Simulation summary

In the lab, NiTiO3 (R-3) at ambient pressure shows a saturation moment per atom of 0.446 μB (in a saturating field, 1.5 K, pulsed-field magnetisation). DFT (LDA) gives ilmenite nickel(II) titanate in R-3, rhombohedral (P = 12 GPa) a net magnetic moment μ of 0.40 μB/atom.
DFT (LDA) predicts that Ti2Cu7 in C2/m (remark: doubtful: it includes the strain energy of another functional's geometry) has a ΔE_f of -0.05 eV per atom.
DFT-r2SCAN gives tantalum phosphide in I41md, tetragonal (biaxially strained by -1.5% in the (100) plane) an E_strained − E_unstrained of 7.606 meV per atom and a direction-averaged in-plane stress σ_ip (positive for tension) of -5.347 GPa.
DFT-HSE06 gives Pb6S2SeTe3 in Pmmm, orthorhombic (biaxially strained by -1.5% in the (001) plane) a unit-cell parameter a of 4.384 Å, a cell length b of 6.229 Å, a cell length c of 13.50 Å, a D_calc of 7.970 g/cm^3, an avg. NN distance r_NN of 3.109 Å and a shortest center-to-vertex distance in the Pb coordination polyhedron of 3.096 Å.
DFT-r2SCAN gives SrPb2Sb2 in R-3m, rhombohedral a D_calc of 6.976 g/cm^3, an avg. NN distance r_NN of 3.111 Å, a unit-cell parameter a of 4.595 Å, a cell length c of 29.12 Å and an average of the 6 shortest interatomic distances from the Pb site of 3.370 Å.
r²SCAN+rVV10 gives Ni2CrS4 in I-42m a density of electronic states g(E) within roughly 0.2 eV on either side of the Fermi level of 0.860 states/eV per atom.
r²SCAN+D3(BJ) predicts that VS2H in R3m (+1% uniaxial strain along [1-100]) has a reciprocal of the direction-averaged inverse hole effective mass of 2.209 m_e, an E_strained − E_unstrained of 0.821 meV per atom and a uniaxial tensile stress (negative in compression) of 1.994 GPa.
DFT-r2SCAN predicts that BaTiAs2O8 in P-3, trigonal (biaxially strained by +3% in the (0001) plane) has a calculated band gap of 3.12 eV.
PET-MAD-S 1.6 (machine-learned potential) gives Y2AuCu in Pmc21, orthorhombic (remark: without LO-TO splitting) a highest Γ-point phonon frequency of 167 cm^-1.
DFT-PBEsol gives Ba2ZrS2Te2 in I4/mmm, tetragonal (+3% [001] uniaxial strain, lateral dimensions fixed) an E_strained − E_unstrained of 5.933 meV per atom and a uniaxial tensile stress (negative in compression) of 2.007 GPa.
HSE12s gives HfPd in Pmma, orthorhombic a density of electronic states g(E) within roughly 0.4 eV on either side of the Fermi level of 0.602 states/eV per atom.
DFT-PBEsol gives ordered La2PtPdAs1.5P0.5 in Cm, monoclinic (Cm-ordered) a ΔE_f of -1.31 eV per atom.
WC predicts that Zr2TiZn3 in P4/mmm, tetragonal has a calculated band gap of 0.00 eV.
PET-OMAD-S (machine-learned potential) gives RbLaSe2 in R-3m, rhombohedral (constrained to the RbLaS2 lattice) an elastic constant C44 of 33.05 GPa, a Poisson's ratio from the Hill-averaged bulk and shear moduli of 0.324, a polycrystalline longitudinal sound velocity of 3.861 km s⁻¹, a shear sound speed (polycrystalline) of 1.970 km s⁻¹ and a Θ_D (elastic) of 212.1 K.
DFT-HSE06 gives Ba2PtIrSb2 in P-6m2, hexagonal a ΔE_f of -0.84 eV per atom.
DFT-PBEsol gives CrAl2 in P6/mmm, hexagonal a D_calc of 4.350 g/cm^3, an avg. NN distance r_NN of 2.498 Å, a unit-cell parameter a of 4.265 Å, a cell length c of 2.568 Å and an average of the 3 shortest interatomic distances from the Al site of 2.462 Å.